DFT results

Calculations on r-BN with rev-vdW-DF2 yield a calculated direct band gap of 4.653 eV. When BN (hexagonal layered, P63/mmc) is measured, the smallest direct gap is 6.36 eV (film, 300 K, photocurrent excitation spectroscopy).

Calculations on a sheet of Bi2Te3 [R-3m] (2 layers) with HSE03 yield a calculated direct band gap of 0.796 eV. As measured, bulk Bi2Te3 (R-3m) has a smallest direct gap of 0.18 eV.

Calculations on the AgBa2Sb (110) surface [Fm-3m] (11.8 Å thick layer) with HSE06@PBE yield a calculated direct band gap of 0.791 eV.

Calculations on the Cu2GeSe3 (010) surface [Cc] (11.9 Å thick layer) with PBEsol+D3(BJ) yield a calculated direct band gap of 0.198 eV. In experiments on bulk Cu2GeSe3 (Cc), the band gap is 0.81 eV (300 K, optical absorption edge).

Calculations on a sheet of Bi2Sb4Se6Te3 [C2/m] (2 ML) with DFT-LDA yield a calculated direct band gap of 0.475 eV.

Calculations on a sheet of ZrHf3S4Se4 [P3m1] (1L nanosheet) with PBE+D3(BJ) yield a calculated direct band gap of 0.674 eV.

With GGA-PBEsol, we obtain for the InSe (001) surface [Pnnm] (4.1 Å thick layer) a calculated direct band gap of 1.295 eV. In experiments on bulk InSe (rhombohedral, R3m), the smallest direct gap is 1.35 eV.

Calculations on the (100) surface of Si2CGe [Pmn21] (10.1 Å film) with GGA-PBEsol yield a calculated direct band gap of 0.689 eV.